Formula & Symmetry & System & Functional & Mean atomic volume [Å³/atom] & measured \\
\hline
hexagonal Mo$_{3}$Ti$_{3}$Ge$_{2}$Si & P$\bar{6}$2m, #189 & -1% axial strain in the [0001] direction & HSE06 & 15.2 & - \\
rhombohedral AlNiPtLa & R3m, #160 & - & PBEsol & 19.3 & - \\
rhombohedral ScLa$_{4}$ & R$\bar{3}$m, #166 & under an applied pressure of 2 GPa & HISS & 34.4 & - \\
tetragonal AlGa$_{4}$P$_{5}$ & I$\bar{4}$m2, #119 & - & optB88-vdW & 21.0 & - \\
orthorhombic Fe$_{2}$BC & Amm2, #38 & - & r2SCAN+rVV10 & 8.3 & - \\
Pt5Ag3 & Cmmm & - & HSE06 & 15.9 & - \\
rhombohedral SnGeSTe & R3m, #160 & - & r2SCAN & 26.9 & - \\
monoclinic KNO$_{2}$ & Cm, #8 & - & PBEsol+D3(BJ) & 17.6 & volume = 18.41 Å³/atom (diffraction) \\